Calculated properties

| crystal | symmetry | case | method | remark | result | measured |
|---|---|---|---|---|---|---|
| CoNiO2 | P2/m | - | r2SCAN | - | largest local magnetic moment (spin contribution) 2.537 Bohr magnetons | - |
| γ′-Fe4N | Pm-3m | spins ferromagnetic | PBE | - | density of electronic states g(E) within roughly 0.4 eV on either side of the Fermi level 0.963 states/eV per atom; spin polarisation in the vicinity of the Fermi level -52.18 %; largest local magnetic moment (spin contribution) 2.734 Bohr magnetons | Fe4N (Pm-3m): ordered moment = 2 μB (for Fe, face-centre site) |
| K2MgSnF6 | C2/m | - | PET-OMat-S+D3(BJ) (machine-learned potential) | - | average volume per atom 15.7 Å³ per atom | - |
| LaCd3 | Fm-3m | at 3 GPa | PBEsol | - | density of electronic states g(E) within roughly 0.2 eV on either side of the Fermi level 0.403 states/eV per atom; average band velocity magnitude at EF 7.416 10⁵ m/s | - |
| yttrium orthotantalate (YTaO4) | P-4m2 | - | PBE | - | lowest zone-center optical phonon frequency (negative if imaginary) -170.4 1/cm | - |
| lithium bisulfide (LiHS) | Pcca | - | r2SCAN | - | lattice parameter a 12.17 Å; b-axis lattice constant 3.918 Å; c lattice constant 7.835 Å; density ρ 1.423 g cm⁻³; mean nearest-neighbour distance 1.718 Å; minimum distance from Li to any other atom 2.470 Å | LiHS (P42/mmc): density = 1.38 g/cm³ |
| Ge2SiSn | R3m | - | PET-OMAD-S (machine-learned potential) | - | total energy minus that of the P3m1 configuration in which 33% of pairs are unlike 0.424 meV per atom | - |
| Al4OsRu | C2/m | - | PBEsol | - | d_min(Os–first shell) 2.595 Å; d_max from Os to its first coordination shell 3.141 Å | - |
| cesium tetrachloroplatinate(II) (Cs2PtCl4) | P4/mmm | - | r2SCAN | - | average volume per atom 37.2 Å³ per atom | Cs2PtCl4 (Cmcm): volume = 37.50 Å³/atom (diffraction) |
| Ba2HfO4 | I4/mmm | - | HSE06@PBE | - | theoretical smallest direct gap 5.174 eV | - |
| Si5Sn | P3m1 | -1.2% biaxial strain in the (0001) plane | PET-OMAD-S (machine-learned potential) | - | strain-induced change in total energy 3.063 meV per atom; mean in-plane normal stress in the tension-positive convention -1.895 GPa | - |
| strontium metaplumbate (SrPbO3) | I4/mcm | - | PBEsol | doubtful: the gap is so narrow that the bands may be inverted | harmonic mean of the directional hole effective masses 0.605 m₀ | - |